Simulation summary

When tetragonal BaGe2LaRh2 (space group P4mm, no. 99) is calculated with hybrid DFT (HSE06) (remark: doubtful: it relaxed to a cell whose proportions differ from the given one's by over 8%), the volume per atom is 25.7 Å³/atom.
We ran PET-OMat-S (machine-learned potential) on monoclinic Br4I2Rb2V (space group C2/m, no. 12) and found that its volume per atom is 37.5 Å³/atom.
We ran HSE12s on MnP-type GePt (-3% biaxial strain in the (001) plane) and found that its volume per atom is 15.7 Å³/atom. In the lab, unstrained GePt (Pnma) shows a volume of 16.14 Å³/atom (diffraction).
We ran DFT-PBEsol on tetragonal NbRu5Si4 (space group P4/mmm, no. 123) and found that its volume per atom is 12.9 Å³/atom.
When cubic Ca4Cu (space group Pm-3m, no. 221) is calculated with DFT (r2SCAN), the volume per atom is 37.1 Å³/atom.
When tetragonal Cu2HgSe4Si (space group I-42m, no. 121) (-4.5% biaxial strain in the (001) plane) is calculated with OFR2, the volume per atom is 21.5 Å³/atom.
We ran DFT (r2SCAN) on Sc2O2S (space group P-3m1) and found that its volume per atom is 13.5 Å³/atom. In experiments on Sc2O2S (P63/mmc), the volume is 13.43 Å³/atom (diffraction).
We ran DFT-PBEsol on tetragonal CuLa4Mg (space group P4/mmm, no. 123) and found that its volume per atom is 28.3 Å³/atom.
We ran DFT (LDA) on tetragonal KN3 (space group P4/mmm, no. 123) and found that its volume per atom is 15.3 Å³/atom. In experiments on KN3 (I4/mcm), the volume is 16.62 Å³/atom (diffraction).
We ran DFT-PBEsol on tetragonal CuInMg2Se4 (space group I-42m, no. 121) and found that its volume per atom is 25.1 Å³/atom.
We ran BEEF-vdW on orthorhombic Ni2Ta (space group Cmmm, no. 65) and found that its volume per atom is 13.3 Å³/atom. In the lab, Ni2Ta (I4/mmm) shows a volume of 13.23 Å³/atom (diffraction).
When cubic AlCaGaSr (space group F-43m, no. 216) is calculated with OFR2, the volume per atom is 26.7 Å³/atom.
When cubic AgCuInSc (space group F-43m, no. 216) (-1% biaxial strain in the (001) plane) is calculated with HISS, the volume per atom is 17.8 Å³/atom.
When MAX-phase CGaV2 (+3.6% uniaxial strain along [11-20]) is calculated with r2SCAN+SOC, the volume per atom is 12.0 Å³/atom.
We ran DFT-PBEsol on monoclinic As3Ga2In (space group C2/m, no. 12) and found that its volume per atom is 24.7 Å³/atom.
When tetragonal Ru2Si2Sr (space group I4/mmm, no. 139) is calculated with OFR2, the volume per atom is 18.0 Å³/atom.